Simulation summary

Formula; Symmetry; Theory; Formation enthalpy [eV atom⁻¹]; experiment
Cu3Ge4As7; C2; r2SCAN; -0.05; -
RbYI3; P63/mmc; r²SCAN+rVV10; -1.52; -
Ti2Ba2SiO8; Pc; PBE0; -3.20; -
NbHg2Cl7; Cc; r2SCAN; -1.18; -
Na2LuAgO3; P4/mmm; r2SCAN; -2.05; -
Li2SeO4·H2O; P1; r2SCAN; -1.40; Li2H2SeO5 (P21): formation enthalpy -1419 kJ/mol, or -1.471 eV/atom (298.15 K, National Bureau of Standards evaluation of thermochemical measurements)
AlLaPbS4; P21; r2SCAN; -1.53; -
ZnAgPO4; I-4; r2SCAN; -1.77; -
OsTc2C; P63/mmc; r2SCAN; 0.02; -
NiCo3SiP7; P1; r2SCAN; -0.44; -
Ti2MgCaN4; R-3m; r2SCAN; -1.57; -
NaAu(CN)2; R-3m; r2SCAN; -0.11; -
CaVB4; P6/mmm; PBEsol; -0.53; -
Y9C4OI8; Pmmn; r²SCAN+rVV10; -1.43; -
AgNb4Hf3; P4/mmm; r2SCAN; 0.00; -
BaGa3Ge; I4mm; r2SCAN; -0.46; -